Simulation summary

- tetragonal ZnBeF$_{4}$ [I4$_{1}$/a]: r²SCAN average volume per atom 9.4 Å³ per atom
- monoclinic Zr$_{3}$O$_{3}$N$_{2}$ [C2]: r²SCAN modulus of elasticity in shear 63 GPa, elastic modulus 167 GPa
- monoclinic PtTa$_{7}$Nb$_{7}$WO$_{40}$(110) slab [Cm]: r²SCAN (remark: may be polar) surface energy σ 1.04 J/m²
- cubic ErTmAu$_{2}$ [Fm$\bar{3}$m]: r²SCAN r2SCAN square-wire resistivity ρ (w = 8 nm, T = 300 K) 32.8 μΩ·cm
- tetragonal MgSO$_{4}$ [I4$_{1}$/amd]: r²SCAN average volume per atom 10.2 Å³ per atom [lab value: MgSO4 (Pnma): volume = 11.35 Å³/atom (diffraction)]
- MnTe2 [P-3m1]: r2SCAN+rVV10 formation energy -0.41 eV per atom [lab value: MnTe2 (Pa-3): formation enthalpy = -125.6 kJ/mol]
- Hf2TaC3 [Immm]: r²SCAN total magnetic moment per atom 0.00 μB per atom
- monoclinic Sr$_{2}$EuBiO$_{6}$ [P2$_{1}$/c]: HSE calculated E$_{g}$ 3.37 eV
- monoclinic LuAu$_{3}$O$_{6}$ [C2/m]: r²SCAN modulus of elasticity in shear 37 GPa, elastic modulus 100 GPa
- monoclinic LiAl$_{5}$Sb$_{4}$Te$_{2}$ [Cm]: r2SCAN+rVV10 formation energy -0.39 eV per atom
- tetragonal MgNiO$_{2}$ [P4/m]: HSE (remark: without LO-TO splitting) highest phonon wavenumber at q = 0 (without LO–TO splitting) 566 cm^-1
- monoclinic Pb$_{3}$ZrTi$_{2}$O$_{12}$ [P2/c]: r2SCAN+rVV10 ρ 7.67 g/cc, decomposition energy ΔE$_{d}$ (compound minus competing phases) 18 meV per atom, cohesive energy per atom 5.55 eV per atom
- AgAl12 [R-3], slab: large: r²SCAN DFT-r2SCAN adsorption energy of atomic fluorine -1.52 eV
- orthorhombic Zn$_{2}$GaGeSiAs$_{5}$ [C222$_{1}$]: r2SCAN+rVV10 E$_{b}$ (hydrogenic donor) 5.6 meV, effective donor Bohr radius a$_{D}$ 95.5 Å, effective static dielectric constant seen by a point charge 13.5
- rhombohedral LaBiNiGeO$_{6}$ [R3]: r2SCAN+U total magnetic moment per atom 0.00 μB per atom
- monoclinic NiB$_{36}$N$_{36}$ [C2/m]: vdW-DF-cx total magnetic moment per atom 0.00 μB per atom